Simulation summary

| crystal | space group | system | experiment | theory | remark | result |
|---|---|---|---|---|---|---|
| YInSe2 | R-3m | Sn(Y) center, 1 in 7 | - | r2SCAN | - | calculated maximum gap around the Fermi energy 0.888 eV; calculated HOMO-LUMO gap 0.000 eV |
| RbAuI4O12 | C2 | Sn(I) center (site 1 of 2), 1 in 8 | - | HSE06 | doubtful | cell spin magnetic moment 0.000 μB; largest local magnetic moment (spin contribution) 0.000 μB |
| Sc2ZrNiCu2Al3 | Amm2 | C(i)⁰ center, 36-atom cell | - | PBEsol | - | electronic density of states near the Fermi level (within about 0.4 eV) 0.603 states/eV per atom |
| Rb4K2Fe2O5 | Cm | - | - | HSE06 | - | calculated maximum gap around the Fermi energy 2.640 eV; calculated HOMO-LUMO gap 2.640 eV; largest local magnetic moment (spin contribution) 3.383 μB |
| AuGa | Pnma | - | volume 17.14 Å³/atom (diffraction) | PET-MAD-S 1.6 (machine-learned potential) | - | V/N 18 A^3/atom |
| Ta5NbMo6 | Immm | (001) slab, 13.5 Å film | - | r2SCAN+SOC | - | WF 4.7 eV |
| PbAl2SnO6 | Amm2 | - | - | PBEsol | doubtful | c lattice constant 8.866 Å |
| TlHgInBr3Cl3 | P1 | - | - | PBEsol | - | ΘD (elastic) 101.7 K |
| Ca4Sb2N | I4/mmm | (100) slab, 7.1 Å film | - | r2SCAN+SOC | - | calculated VBM–CBM gap 0.0 eV |
| ordered Cd0.5Zn0.5Te0.375S0.625 | Cm | - | - | PBEsol | - | mean interatomic distance between tellurium and its 4 nearest neighbouring atoms 2.668 Å; mean interatomic distance between sulfur and its 4 nearest neighbouring atoms 2.468 Å |
| SrLuF5 | C2/c | - | - | r2SCAN | - | formation energy per atom -4.4 eV per atom |
| Sr2In | P31m | Ag substituting for In (6-fold site), 1 in 9 | - | r2SCAN | - | substitution energy E_sub 0.7 eV |
| Pd4Si | Fdd2 | - | - | r2SCAN | - | a-axis length 9.485 Å; length of lattice vector b 10.64 Å; c lattice constant 6.024 Å |
| ordered Hg0.2Zn0.8Te | Imm2 | (010) slab, 10.9 Å film | - | r2SCAN | - | surface energy γ 0.3 J m⁻² |
| silicon disulfide | Pna21 | (110) slab, 13.9 Å film | - | r2SCAN | - | EA 5.1 eV |
| ordered In0.5Ga0.5As | I-42m | - | - | LDA | doubtful: it includes the strain energy of another functional's geometry | formation energy per atom -0.2 eV per atom |
| LaRhPdGa2 | I-4m2 | Ge(Ga) center, 1 in 10 | - | r2SCAN | - | a-axis length 4.242 Å; c lattice constant 10.61 Å; avg. dopant–NN distance (5 neighbors) 2.524 Å; lattice volume change on a per-atom basis -0.090 % |
| Ta4Ir | I4/m | - | - | PET-MAD-S 1.6 (machine-learned potential) | - | elastic stiffness c44 67.05 GPa; Poisson's ratio (Hill) 0.356; vL (polycrystal) 3.676 km/s; aggregate shear-wave velocity VS 1.740 km/s; ΘD (elastic) 226.1 K |
| BaIr4Si4 | I4/m | - | - | vdW-DF3-opt2 | - | electronic density of states near the Fermi level (within about 0.2 eV) 0.310 states/eV per atom |
| Ni10PbSiAs2 | I4/mmm | - | - | r2SCAN | - | V/N 12 A^3/atom |
| Fe6Co2PdNi3 | P2/m | - | - | TM | - | electronic density of states near the Fermi level (within about 0.4 eV) 0.873 states/eV per atom; spin polarization P close to the Fermi level -48.78 %; largest local magnetic moment (spin contribution) 2.678 μB |
| B6N3P2As | P3m1 | N(P)⁰ center (site 2 of 2), 48-atom cell, from the pure elements | - | LDA | doubtful: it includes the strain energy of another functional's geometry | formation enthalpy -1.3 eV |
| Ti6VRh5 | Cmmm | - | - | r2SCAN | - | a-axis length 4.322 Å; length of lattice vector b 12.95 Å; c lattice constant 6.271 Å; theoretical density 8.070 g/cm³; mean NN distance 2.646 Å; shortest interatomic contact 2.624 Å |
| Ti4AgCu3Al4 | Amm2 | neutral Cu vacancy (site 2 of 2), 36-atom cell | - | PBEsol | - | electronic density of states near the Fermi level (within about 0.4 eV) 0.850 states/eV per atom; spin polarization P close to the Fermi level -2.84 %; cell spin magnetic moment 10.97 μB; largest local magnetic moment (spin contribution) 0.933 μB |
| YNi4ZnSn2 | R-3m | (11-20) slab, 8.4 Å film | - | HISS | - | WF 4.4 eV |
| Ti4GaC2S | P-6m2 | (11-20) slab, 4.7 Å film | - | r2SCAN+D3(BJ)-ATM | - | surface energy γ 2.6 J m⁻² |
| VPd2NiGe2 | P21/m | (100) surface, 12.4 Å film | - | HSE06 | - | calculated VBM–CBM gap 0.0 eV |
| Ca3Ga4Al2 | C2/m | V(Ca)⁰ center (12-fold site), 27-atom cell | - | TM | - | electronic density of states near the Fermi level (within about 0.4 eV) 0.382 states/eV per atom |
| NaBaAgSnSe4 | I-4 | (100) surface, 14.8 Å film | - | mBEEF | - | ionization potential 5.8 eV |
| ordered Mg0.5Hg0.5S | I-42d | V(Mg)⁰ center, 40-atom cell | - | PBEsol | doubtful: the moment doesn't fit the electron count, so bands are partly filled on this k-mesh | cell spin magnetic moment 1.122 μB; largest local magnetic moment (spin contribution) 0.115 μB |
| UCuAs2 | P4/nmm | Ni substituting for Cu, 1 in 8 | - | HSE06 | - | electronic density of states near the Fermi level (within about 0.4 eV) 0.292 states/eV per atom; spin polarization P close to the Fermi level 41.80 %; cell spin magnetic moment 17.27 μB; largest local magnetic moment (spin contribution) 1.990 μB |
| ordered W0.5Mo0.5Ru3 | P-3m1 | - | - | SG4 | - | electronic density of states near the Fermi level (within about 0.4 eV) 1.002 states/eV per atom |